Task: estimate the PBE result for Mn3Fe3GaGe (P4mm) (+0.75% biaxial strain in the (001) plane).
Answer: net moment 1.49 μB per atom

Task: estimate the WC result for Cu3Au-type VPt₃ (-1.5% biaxial strain in (111), no Poisson relaxation).
Answer: net moment 0.32 μB per atom
When unstrained VPt3 (Pm-3m) is measured, the saturation moment per atom is 0.025 μB (4.2 K, high-field magnetization to 150 kOe).

Task: estimate the PBEsol result for SrCuFeO3 (P2/m).
Answer: net moment 0.50 μB per atom

Task: estimate the PBEsol result for CrTi₄NbN₆ (chromium titanium niobium nitride) (P3̄m1).
Answer: net moment 0.17 μB per atom

Task: estimate the LAK result for CaCu5-type GdCo₅ ([0001] axis strained uniaxially by -1.5%).
Answer: net moment 2.56 μB per atom
In the lab, unstrained GdCo5 (CaCu5 type, P6/mmm) shows a saturation moment per atom of 0.217 μB (1.4 K).

Task: estimate the revPBE result for Mn₂NiAuAs₂ (manganese nickel gold arsenide) (R3m) (constrained to the Mn₂NiAuSb₂ lattice).
Answer: net moment 1.50 μB per atom

Task: estimate the PBE result for hcp Co (P63/mmc).
Answer: net moment 1.56 μB per atom
In experiments on it, the saturation moment per atom is 1.715 μB (hexagonal, near 0 K).

Task: estimate the r2SCAN result for K₃MgFe₂F₉ (potassium magnesium iron fluoride) (Cmmm).
Answer: net moment 0.00 μB per atom